{"formula": "Ag-Cu-Al compound AgCuAl2", "sg": "R3m, No. 160", "case": "+2% biaxial strain in the (11-20) plane", "xc": "r2SCAN meta-GGA", "volume [Å³ per atom]": 15}
{"formula": "tantalum nitride (TaN)", "sg": "P63/mmc, No. 194", "case": "-0.5% biaxial strain in the (11-20) plane", "xc": "DFT (PBE)", "volume [Å³ per atom]": 11, "measured": "unstrained TaN (P63/mmc): volume = 9.89 Å³/atom (diffraction)"}
{"formula": "InAlPSb", "sg": "R3m, No. 160", "case": "+2% biaxial strain in the (0001) plane", "xc": "DFT (PBE)", "volume [Å³ per atom]": 29}
{"formula": "Ni-Ru compound NiRu", "sg": "R-3m, No. 166", "xc": "DFT-LDA", "volume [Å³ per atom]": 12}
{"formula": "TiWCN", "sg": "P3, No. 143", "case": "at 5 GPa", "xc": "DFT (PBE)", "volume [Å³ per atom]": 11}
{"formula": "indium aluminum phosphide (InAlP2)", "sg": "P-4m2, No. 115", "case": "+0.8% uniaxial strain along [001]", "xc": "DFT-LDA", "volume [Å³ per atom]": 22}
{"formula": "Ti3C2Ge", "sg": "P63/mmc", "case": "-0.8% biaxial strain in the (0001) plane", "xc": "PET-OMAD-S (machine-learned potential)", "volume [Å³ per atom]": 12}
{"formula": "copper thallium selenide (Cu2TlSe2)", "sg": "I4/mmm, No. 139", "case": "-1.5% uniaxial strain along [100]", "xc": "DFT (PBEsol)", "volume [Å³ per atom]": 20}
{"formula": "PbOSe", "sg": "P213", "xc": "SevenNet-l3i5 (machine-learned potential)", "volume [Å³ per atom]": 21}
{"formula": "Ni-Ag-Sn compound Ni3Ag3Sn2", "sg": "Pm, No. 6", "case": "+3% biaxial strain in the (001) plane", "xc": "DFT-LDA", "volume [Å³ per atom]": 15}
{"formula": "wurtzite GaP", "sg": "P63mc", "case": "at 1.5 GPa", "xc": "rev-vdW-DF2", "volume [Å³ per atom]": 20, "measured": "GaP (F-43m) at ambient pressure: volume = 20.24 Å³/atom (diffraction)"}
{"formula": "DyYFe2O6", "sg": "Pmc21", "xc": "PBE+U", "volume [Å³ per atom]": 12}
{"formula": "Mg-Ag compound MgAg2", "sg": "C2/m, No. 12", "xc": "EAM (force field)", "remark": "doubtful: it relaxed to a cell whose proportions differ from the given one's by over 8%", "volume [Å³ per atom]": 19}
{"formula": "hcp Al", "sg": "P63/mmc", "xc": "DFT (PBE)", "volume [Å³ per atom]": 17, "measured": "Al (Fm-3m): volume = 16.60 Å³/atom (diffraction)"}
{"formula": "barium hafnium tin telluride (Ba2HfSnTe6)", "sg": "P-3m1, No. 164", "case": "at 3 GPa", "xc": "MACE-MPA-0 (machine-learned potential)", "volume [Å³ per atom]": 32}
{"formula": "LiAgNb2O6", "sg": "R3", "xc": "DFT (PBE)", "volume [Å³ per atom]": 13}